First-principles data

- cubic MgCu$_{3}$O$_{4}$ (magnesium copper oxide) (P$\bar{4}$3m), 12 GPa: LDA (remark: doubtful) atomic volume 10 Å^3/atom
- orthorhombic Zr$_{2}$N$_{2}$S (Immm): SevenNet-l3i5 (machine-learned potential) atomic volume 17 Å^3/atom; vs experiment: Zr2N2S (P-3m1): volume = 14.43 Å³/atom (diffraction)
- Fe3GaN (Pm-3m): LAK (remark: doubtful: a missing or small moment may come from starting with too little spin, or none) atomic volume 10 Å^3/atom
- tetragonal Zn$_{2}$SiO$_{4}$ (I$\bar{4}$2d), +1.2% strain applied along the [001] axis: MACE-MPA-0 (machine-learned potential) atomic volume 12 Å^3/atom; vs experiment: unstrained Zn2SiO4 (R-3): volume = 12.46 Å³/atom (diffraction)
- LuYAl2O6 (P4/mmm), at 6 GPa: PET-OMat-S (machine-learned potential) atomic volume 10 Å^3/atom
- hexagonal NbWSe$_{4}$ (niobium tungsten selenide) (P$\bar{6}$m2), +3.6% (0001) biaxial strain: PBE+D3(BJ) atomic volume 22 Å^3/atom
- SnSi7C8 (P3m1): PET-OMAD-S (machine-learned potential) atomic volume 11 Å^3/atom
- orthorhombic W$_{2}$Co$_{2}$CuAl$_{3}$ intermetallic (Pmmm), -1.5% (100) biaxial strain: EAM (force field) (remark: doubtful: it relaxed to a cell whose proportions differ from the given one's by over 8%) atomic volume 15 Å^3/atom
- cubic Ba$_{2}$ZrFeO$_{6}$ (barium zirconium iron oxide) (Fm$\bar{3}$m): PBE (remark: doubtful) atomic volume 14 Å^3/atom
- Pb4SSe3 (Pmm2): rev-vdW-DF2 atomic volume 29 Å^3/atom
- monoclinic Ta$_{4}$NbTiC$_{4}$ (tantalum niobium titanium carbide) (C2/m): PET-OMat-S (machine-learned potential) atomic volume 13 Å^3/atom
- Al5P2As3 (R3m): PET-MAD-S 1.6 (machine-learned potential) atomic volume 22 Å^3/atom
- Pb2ScNbO6 (P4/mmm): PBEsol atomic volume 13 Å^3/atom
- IrCu2Al3 (Cmmm), +1.2% biaxial strain in the (001) plane: LDA atomic volume 13 Å^3/atom
- monoclinic GaAlAsP (Cm), +3% strain applied along the [100] axis: PBEsol atomic volume 22 Å^3/atom
- ZnO (F-43m): PBE+D3(BJ) atomic volume 12 Å^3/atom; vs experiment: ZnO (P63mc): volume = 11.80 Å³/atom (diffraction)
- Sn2HfRuO6 (P4/mmm): RPBE atomic volume 14 Å^3/atom
- 4H-ZnS (P63mc), +0.75% biaxial strain in the (0001) plane: PET-MAD-S 1.6 (machine-learned potential) atomic volume 20 Å^3/atom; vs experiment: unstrained ZnS (4-layer polytype, P63mc): volume = 19.81 Å³/atom (diffraction)
- rhombohedral PdAu intermetallic (R$\bar{3}$m): PBE atomic volume 17 Å^3/atom
- orthorhombic CaCl$_{2}$ (Pnnm), +1.2% (010) biaxial strain: PBE (remark: doubtful: the cell may not be fully relaxed) atomic volume 29 Å^3/atom; vs experiment: unstrained CaCl2 (Pnnm): volume = 28.09 Å³/atom (diffraction)
- α-Bi: r²SCAN atomic volume 37 Å^3/atom; vs experiment: volume = 35.39 Å³/atom (diffraction)
- CoNiCuAl3 (Cmcm), at 6 GPa: PBEsol atomic volume 12 Å^3/atom
- CoNiAl2 (Fm-3m): PBE atomic volume 12 Å^3/atom
- hexagonal Cu$_{2}$SeTe (P$\bar{6}$m2): PBEsol atomic volume 18 Å^3/atom
- orthorhombic BaPbSn$_{2}$O$_{6}$ (barium lead tin oxide) (Amm2), -1.6% (001) biaxial strain: rev-vdW-DF2 atomic volume 14 Å^3/atom
- rhombohedral Mg$_{2}$SbBr (R$\bar{3}$m): PET-OMat-S (machine-learned potential) atomic volume 27 Å^3/atom
- monoclinic FeCoNi intermetallic (P2/m), -0.8% strain applied along the [001] axis: MACE-MPA-0 (machine-learned potential) atomic volume 11 Å^3/atom
- beta-GeTe, -3% (001) biaxial strain: PBEsol atomic volume 24 Å^3/atom; vs experiment: unstrained GeTe (Fm-3m): volume = 27.16 Å³/atom (diffraction)
- Co2NiSi6 (Fmmm): PBEsol atomic volume 13 Å^3/atom
- ScIn3N4 (Cm): SevenNet-l3i5 (machine-learned potential) atomic volume 16 Å^3/atom
- B20 CoSi, +0.5% (001) biaxial strain: LDA atomic volume 10 Å^3/atom
- monoclinic ScTaO$_{4}$ (scandium tantalum oxide) (P2$_{1}$), +1.5% (100) biaxial strain: LDA atomic volume 11 Å^3/atom